VTaS₅ (Pm) by LDA => mean radius of the first coordination shell around the sulfur site 2.358 Å
NbHf₂Sc (Pmm2), (001) biaxial strain, ε = +0.75% by rSCAN => DOS within ~0.2 eV of EF 0.807 states/eV per atom, Fermi-surface average of vF 3.242 10⁵ m/s
Sn₂PtY (P4/mmm) by MACE-MPA-0 (machine-learned potential) => Voigt–Reuss–Hill shear modulus 29.04 GPa, VRH Young's modulus 78.37 GPa, C11 111.3 GPa, C12 81.67 GPa, C13 70.74 GPa, C33 113.1 GPa
titanium monosulfide (P6₃/mmc) by PBE => DOS within ~0.2 eV of EF 0.622 states/eV per atom, Fermi-surface average of vF 2.658 10⁵ m/s
SnPbAg₂Se₄ (I4̄) by PBE+D3(BJ) => hole effective mass (harmonic mean over directions) 0.707 m_0
LiBSe2 (Cm) by AM05 (remark: doubtful: it relaxed to a cell whose proportions differ from the given one's by over 8%) => cell volume per atom 22.1 Å³/atom
Gd11Pd4Zn9 (Cmmm) by PBE+U => maximum site-projected spin moment 7.070 μB
ZnMgTe₂ (P3m1) by PBEsol => hole effective mass (harmonic mean over directions) 0.320 m_0
TaScLa₂O₇ (Cmmm) by HSE06 => computed Eg (direct) 4.280 eV
CSi₃O₈ (R3m) by MACE-MPA-0 (machine-learned potential) => cell volume per atom 15.3 Å³/atom
sodium lanthanum titanate (P4/mmm), (110)-plane biaxial strain: +2%, cell clamped out of plane by PBE => computed band gap 1.86 eV
ZrTiO₄ (P4̄m2), using the HfZrO₄ cell parameters by PBEsol => computed Eg (direct) 2.228 eV [expt.: unstrained ZrTiO4 (alloy, Pbcn): band gap 3.65 eV (diffuse reflectance at room temperature)]
TiSiC₂ (P3m1), (0001) biaxial strain, ε = +2% by PBEsol => hole effective mass (harmonic mean over directions) 4.139 m_0, E_strained − E_unstrained 10.34 meV atom⁻¹, mean in-plane stress (negative in compression) 7.098 GPa
Ga₃In₃P₅As (P3m1), +3% shear, axes [11̄00] and [0001] by PBE0@PBE => computed band gap 1.38 eV
Sc5InN6 (P-3m1) by r2SCAN => effective mass of electrons 0.39 m_0
Fe5Ni (P-6m2) by PBE (remark: doubtful) => cell volume per atom 10.5 Å³/atom